Ti3Se4 (titanium selenide) (space group P63/m, #176), I_Se (4-fold site), substitution level 1/16 by r2SCAN → unit-cell edge length a 9.893 angstrom, c 3.603 angstrom, avg. dopant–NN distance (4 neighbors) 2.839 angstrom, relative change in volume per atom 1.366 %
FeCo2Ni2 (space group P-1) by SOGGA → magnetic moment 1.40 μB per atom
MoSn2O6 (molybdenum tin oxide) (space group P42/mnm, #136) by LDA (remark: doubtful: the moment doesn't fit the electron count, so bands are partly filled on this k-mesh) → largest atomic spin magnetic moment 0.984 μ_B
ordered In0.1Ga0.3Al0.6As0.6Sb0.4 (space group C2, #5) by HSE06 → mass density 4.563 g/cm³, mean distance to the closest neighbouring atom 2.538 angstrom, unit-cell edge length a 5.916 angstrom, b-axis lattice constant 29.58 angstrom, c 5.916 angstrom, β (conventional cell) 90.00 degrees
Sr-Pt-Sn compound Sr2Pt3Sn (space group R-3m, #166), Ba_Sr, substitution level 1/8 by OFR2 → DOS within ~0.4 eV of EF 0.450 states/eV per atom
Pd3AgSe6 (palladium silver selenide) (space group R3, #146), Ag_Pd⁰ (site 1 of 3), pure-element reservoirs, 40-atom supercell by HSE06 (remark: doubtful: it includes the strain energy of another functional's geometry) → formation energy E_f 1.36 eV
Ta-Cr compound Ta4Cr3 (space group Cmmm, #65), Nb_Ta (15-fold site), substitution level 1/16 by PBEsol → DOS within ~0.4 eV of EF 0.855 states/eV per atom
La-Zr-Pd compound LaZrPd2 (space group P4/mmm, #123), (110) slab, 9.5 Å slab by LDA (remark: doubtful: it includes the strain energy of another functional's geometry) → surface energy 1.25 J/m^2
ordered Mn2CoSi0.25Ge0.75 (space group P-43m, #215) by r2SCAN (remark: doubtful: the cells may be in different spin or electronic states, so their differences needn't come from the stated change) → mixing energy relative to Mn2CoGe and Mn2CoSi in the F-43m structure 36.39 meV per atom
GeSi3C3Sn (space group Amm2, #38), (010) slab, 13.8 Å slab by HISS → workfunction 5.05 eV
Mn-Ga compound Mn2Ga3 (space group P4/m, #83), (100) slab, 9.0 Å slab by r2SCAN → DOS within ~0.2 eV of EF 0.481 states/eV per atom, DOS spin polarization near EF -11.45 %, largest atomic spin magnetic moment 3.916 μ_B
Pt-Pd compound Pt2Pd5 (space group C2/m, #12), (001) slab, 18.2 Å slab by BEEF-vdW → workfunction 5.01 eV
Ba2In2O5 (barium indium oxide) (space group C2/c, #15), Zn_In, substitution level 1/8 by PBEsol (remark: doubtful: this method may have relaxed the cell to another structure than the given one) → calculated maximum bandgap in the neighbourhood of the Fermi energy 0.992 eV, calculated energy of the lowest unoccupied state relative to the highest occupied state 0.000 eV; vs expt.: Ba2In2O5 (Ima2): optical gap = 2.94 eV (at an unstated temperature, by diffuse reflectance spectroscopy, on a polycrystal)
SrV2P4O14 (space group P-1, #2), As_P (site 1 of 2), substitution level 1/8 by PBEsol → total spin moment per cell 8 μ_B, largest atomic spin magnetic moment 1.605 μ_B
ordered Mg0.125Zn0.875O (space group C2/m, #12), Ni_Zn (site 1 of 4), substitution level 1/21 by r2SCAN+rVV10 → calculated maximum bandgap in the neighbourhood of the Fermi energy 1.675 eV, calculated energy of the lowest unoccupied state relative to the highest occupied state 1.675 eV
InO (indium oxide) (space group I4/mmm, #139) by WC → atomic volume 18.1 Å^3/atom
ScCuB (scandium copper boride) (space group Cmcm, #63) by PBEsol → lowest zone-center optical phonon frequency (negative if imaginary) 140.4 cm-1
TiMo2TaSe8 (titanium molybdenum tantalum selenide) (space group Pmm2, #25), Sb_Mo (site 2 of 2), substitution level 1/8 by r2SCAN+rVV10 → unit-cell edge length a 3.419 angstrom, b-axis lattice constant 12.94 angstrom, c 5.918 angstrom, avg. dopant–NN distance (6 neighbors) 2.737 angstrom, relative change in volume per atom 1.990 %
YScCu (space group P4/nmm), neutral Cu-on-Sc antisite, 24-atom cell by r2SCAN → mean outward relaxation of the nearest neighbours around the defect -0.001 angstrom, max. displacement of host atoms 0.156 angstrom
TiBr2 (space group C2/m), sheet, 1 layer by HSE06+D3 → calculated electronic band gap 0.72 eV
Ti-Ru-Al compound Ti3Ru8Al5 (space group I4mm, #107) by r2SCAN+rVV10 → DOS within ~0.4 eV of EF 0.645 states/eV per atom
ordered Bi2Sn0.5Si0.5O5 (space group Cm, #8) by r2SCAN → direction-averaged hole mass mh (harmonic mean) 1.492 m0
Cd5Sn3Se8 (cadmium tin selenide) (space group R-3m, #166), Sn_Cd⁰ (site 2 of 3), 32-atom host supercell by GAM → DOS within ~0.4 eV of EF 0.150 states/eV per atom
Cs2TlRuF6 (space group Fm-3m), (110) surface, 13.0 Å film by PBEsol → DOS within ~0.2 eV of EF 0.730 states/eV per atom, DOS spin polarization near EF -99.56 %, largest atomic spin magnetic moment 0.767 μ_B